First-principles data

Within r2SCAN+rVV10, BaZrS₃ [C2/m] is found to have a shear modulus μ of 18.1 GPa, an E of 47.9 GPa, a lateral contraction ratio ν of 0.33, a theoretical density of 4.22 g cm⁻³, a bulk modulus of 43.7 GPa and an AU of 6.1. Measurements on BaZrS3 (Pnma) find a Young's modulus of 84.2 GPa (single crystal, nanoindentation).